Benchmark for C5H4INO (Pna21)

Volume. Calculations give 12.82 Å³/atom with r²SCAN+rVV10. Experiment gives 13.10 Å³/atom (100 K, diffraction).